First-principles data

| Formula | Space group | Case | experiment | Functional | Remark | Result |
|---|---|---|---|---|---|---|
| delta-HfN | - | -2.4% biaxial strain in the (001) plane | unstrained HfN (Fm-3m): volume = 11.53 Å³/atom (diffraction) | revPBE | - | volume per atom 11 Å3/atom |
| Cd3Ga2SnO8 | Cm, no. 8 | - | - | PBE+D3(BJ) | doubtful | reciprocal of the direction-averaged inverse hole effective mass 3.299 m0 |
| Mn3CuZn4 | Im-3m, no. 229 | - | - | DFT (PBE) | - | D(E) averaged from about 0.4 eV below to about 0.4 eV above E_F 0.531 states/eV per atom; largest atomic spin magnetic moment 3.305 Bohr magnetons |
| GeSi2O6 | C2, no. 5 | +1.5% shear strain between [010] and [100] | - | DFT (r2SCAN) | doubtful: it includes the strain energy of another functional's geometry | total energy per atom referenced to zero strain 0.272 meV atom⁻¹ |
| CuPt-ordered GaP0.5As0.5 | R3m, no. 160 | +3% uniaxial strain along [0001], other dimensions held | - | r²SCAN+D3(BJ) | - | total energy per atom referenced to zero strain 9.849 meV atom⁻¹; uniaxial tensile stress (negative in compression) 4.864 GPa |
| zinc-blende ZnSe | - | +1% biaxial strain in the (001) plane | unstrained ZnSe (F-43m): static permittivity = 8.8 | DFT (PBE) | doubtful | static dielectric constant 11 |
| B2AsSb | R3m | - | - | BLYP | - | average electron effective mass 0.31 m0 |
| CdZnS2 | P-4m2 | - | - | GW (G0W0 from PBE) | - | computed energy gap 2.4 eV |
| PbGeO2 | Cm, no. 8 | on the lattice of SnGeO2 | - | HSEsol | - | computed energy gap 2.1 eV |
| Ag2CuO3 | C2/c | +4.5% uniaxial strain along [100] | - | MACE-MPA-0 (machine-learned potential) | - | volume per atom 14 Å3/atom |
| Zn5Se2Te3 | I-4m2 | - | - | PET-OMat-S+D3(BJ) (machine-learned potential) | - | E_f -0.5 eV per atom |
| KNa4LiSb2 | R-3m | - | - | SevenNet-0+D3(BJ) (machine-learned potential) | without LO-TO splitting | highest phonon wavenumber at q = 0 (without LO–TO splitting) 387 1/cm |
| BaGa2As2 | P21/c, no. 14 | -4.5% biaxial strain in the (010) plane | - | HSE06@PBE | - | computed direct gap E_g,dir 1.844 eV |
| Zn2PBr | R3m | +1.12% shear strain between [11-20] and [1-100] | - | vdW-DF-cx | - | total energy per atom referenced to zero strain 0.243 meV atom⁻¹; shear stress τ 0.295 GPa |
| SrSi2 | P4132 | - | volume = 23.04 Å³/atom (diffraction) | DFT (r2SCAN) | - | volume per atom 23 Å3/atom |
| TaN | I41md | -2% biaxial strain in the (001) plane | unstrained TaN (P6/mmm): volume = 11.31 Å³/atom (diffraction) | DFT (PBEsol) | - | volume per atom 10 Å3/atom |
| rhombohedral Bi2Se3 | R-3m, no. 166 | +1.6% biaxial strain in the (0001) plane | unstrained Bi2Se3 (R-3m): volume = 28.38 Å³/atom (diffraction) | GFN1-xTB (tight binding) | - | volume per atom 26 Å3/atom |
| Y2RhZn | P4/mmm, no. 123 | +3% biaxial strain in the (001) plane, other dimensions held | - | DFT (PBE) | - | softest optical mode frequency at q = 0 (negative if unstable) 76.67 1/cm |
| Cr3Ag4CdO8 | R-3m | - | - | PBE+U | - | E_f -1.3 eV per atom |
| TaVS5 | I4mm | - | - | DFT (PBE) | - | E_f -0.4 eV per atom |
| Ta2NbN3 | P-6m2 | - | - | PET-OMAD-S (machine-learned potential) | - | volume per atom 11 Å3/atom |
| RbCuF3 | Pm-3m | - | - | DFT (PBEsol) | - | density ρ 5.120 g/cm^3; average distance from each atom to its closest neighbor 2.197 Å; length of lattice vector a 4.058 Å; average Cu-site bond length (6 nearest neighbors) 2.029 Å |
| ordered MgS0.875Se0.125 | P3m1, no. 156 | - | - | DFT (PBEsol) | - | volume per atom 23 Å3/atom |
| NaH6TeO6F | R3, no. 146 | - | - | DFT (PBEsol) | - | average electron effective mass 0.73 m0 |
| LaMnPd | Imma | on the lattice of LaMnCo | - | LDA (VWN) | - | D(E) averaged from about 0.2 eV below to about 0.2 eV above E_F 1.045 states/eV per atom; spin polarisation in the vicinity of the Fermi level -42.43 %; largest atomic spin magnetic moment 2.707 Bohr magnetons |
| 4H diamond (C) | P63/mmc, no. 194 | - | C (Fd-3m): smallest direct gap = 7.06 eV (extrapolated to 0 K, by spectroscopic ellipsometry, on type IIa diamond, or 7.14 eV by another analysis of the spectra) | B3LYP | - | computed direct gap E_g,dir 7.156 eV |
| Fe3Co3Pd2Ni4 | Cm, no. 8 | +1.2% uniaxial strain along [100] | - | SevenNet-l3i5 (machine-learned potential) | - | volume per atom 12 Å3/atom |
| Ti2N2S | Cmc21 | at 4 GPa | - | hybrid DFT (HSE06) | - | computed energy gap 2.3 eV |
| ordered Mg0.5Cd0.5Al0.5Ga1.5O4 | R3m, no. 160 | - | - | MACE-MPA-0 (machine-learned potential) | - | K_0 159 GPa |
| C3Si2 | R3m, no. 160 | +1.5% biaxial strain in the (0001) plane | - | GFN1-xTB (tight binding) | - | reciprocal of the direction-averaged inverse hole effective mass 0.942 m0 |
| MoReS4 | - | sheet, +1.6% biaxial strain in its plane | - | DFT (PBEsol) | - | D(E) averaged from about 0.2 eV below to about 0.2 eV above E_F 0.585 states/eV per atom; total energy per atom referenced to zero strain 5.441 meV atom⁻¹; mean in-plane 2D stress (positive = tensile) 1.712 N/m |
| ordered In0.5Ga0.5Sb | P3m1, no. 156 | -3.6% biaxial strain in the (10-10) plane, other dimensions held | unstrained In0.5Ga0.5Sb (alloy, F-43m): band gap = 0.34 eV | DFT (PBEsol) | - | computed energy gap 0.0 eV |